First-principles data

KTlCu₄Nb₂S₈ in Pm, biaxially strained by +2% in the (100) plane / MACE-MPA-0 (machine-learned potential) / cell volume per atom: 25.3 Å3/atom
ZnIr₂Sn₂ intermetallic in P-3m1 / MACE-MPA-0 (machine-learned potential) / cell volume per atom: 18.5 Å3/atom
AlB₂N₃ in P3m1 / r²SCAN / cell volume per atom: 7.4 Å3/atom
lithium peroxide in C2/m / HSE / cell volume per atom: 8.8 Å3/atom; vs expt.: LiO (P63/mmc): volume = 8.37 Å³/atom (diffraction)
AlGaSeS in Pm / rVV10 / cell volume per atom: 24.2 Å3/atom
ZnZr₃Ti₂ intermetallic in P4/mmm / r2SCAN+SOC / cell volume per atom: 19.8 Å3/atom
Rb₅KO₂Te in P4/mmm / r²SCAN / cell volume per atom: 38.3 Å3/atom
Hg₄CdSeTe₄ in R3m / Stillinger-Weber (force field) / cell volume per atom: 32.6 Å3/atom
HfTa₂Cu intermetallic in P4/mmm / r²SCAN / cell volume per atom: 17.4 Å3/atom
ordered In₀.₈Ga₀.₂As in Imm2 / GGA-PBEsol / cell volume per atom: 27.0 Å3/atom
ScSbGa₂O₆ in Pcc2 / MACE-MPA-0+D3(BJ) (machine-learned potential) / cell volume per atom: 12.7 Å3/atom
YTeH in P6₃/mmc / r²SCAN / cell volume per atom: 19.7 Å3/atom
iridium tungsten oxide (IrWO₅) in I4mm / DFT-LDA (remark: doubtful) / cell volume per atom: 16.5 Å3/atom
nickel palladium gold antimonide (NiPdAu₂Sb₈) in I4/mmm / BEEF-vdW / cell volume per atom: 25.7 Å3/atom
wurtzite indium phosphide in P6₃mc / Vashishta (force field) / cell volume per atom: 25.8 Å3/atom; vs expt.: InP (F-43m): volume = 25.03 Å³/atom (diffraction)
Ta₂V₄AsP₅ in Cm / r²SCAN / cell volume per atom: 14.4 Å3/atom